Simulation summary

PBEsol gives Co2HfSi2 (I4/mmm) (-0.8% biaxial strain in the (001) plane) a V/N of 12.9 Å3/atom. CHGNet 0.3.0 (machine-learned potential) gives ordered In0.25Ga0.5Al0.25P (Pm, no. 6) ((010) in-plane biaxial strain of +1%) a V/N of 22.0 Å3/atom. PBEsol gives Ba2FeNbO6 (barium iron niobate) (P4/mmm, no. 123) (ferromagnetic) a V/N of 13.1 Å3/atom. MACE-MPA-0 (machine-learned potential) gives Ca3Hf3Al2C2 (P-4m2) (+0.5% uniaxial strain along [110]) a V/N of 20.3 Å3/atom. PBEsol gives Si6C5Ge (Pmm2, no. 25) a V/N of 11.6 Å3/atom. PET-OMat-S (machine-learned potential) predicts that VNbCSi (R3m, no. 160) ((0001) in-plane biaxial strain of -0.5%) has a V/N of 12.9 Å3/atom. PBEsol gives Li2MgPb (P63/mmc, no. 194) ((10-10) in-plane biaxial strain of -2.4%) a V/N of 21.3 Å3/atom. Experimentally, unstrained Li2MgPb (Fm-3m) has a volume of 19.49 Å³/atom (diffraction). AM05 predicts that SiC (silicon carbide) (R-3m, no. 166) (uniaxial strain ∥ [11-20]: +0.8%) has a V/N of 11.1 Å3/atom. When unstrained SiC (51-layer polytype, R3m) is measured, the volume is 10.34 Å³/atom (diffraction). PBE predicts that PbZnS2 (R3m, no. 160) has a V/N of 26.7 Å3/atom. PET-OMat-S (machine-learned potential) predicts that TaV2W3 (Cmmm, no. 65) (uniaxial strain ∥ [100]: +0.75%) has a V/N of 15.6 Å3/atom. rev-vdW-DF2 gives WN (P63mc) a V/N of 11.7 Å3/atom. In experiments on WN (P-6m2), the volume is 10.23 Å³/atom (diffraction). PET-MAD-S 1.6 (machine-learned potential) gives Ta5Ge3 (I4/mcm, no. 140) ((001) in-plane biaxial strain of +3.6%) a V/N of 17.3 Å3/atom. BLYP predicts that ordered Cd0.25Zn0.75O (Pm, no. 6) ((001) in-plane biaxial strain of +1.5%) has a V/N of 14.0 Å3/atom. PBEsol gives Zr4TaC5 (I4/mmm, no. 139) (uniaxial strain ∥ [100]: -1.6%) a V/N of 12.2 Å3/atom. rigid-ion Morse (force field) gives ordered Li2Mg0.5Zn0.5Si0.5Ge0.5O4 (Pm, no. 6) (under an applied pressure of 1.5 GPa) a V/N of 10.5 Å3/atom. PBE+U predicts that K2FeAlF7 (Imma, no. 74) has a V/N of 14.5 Å3/atom.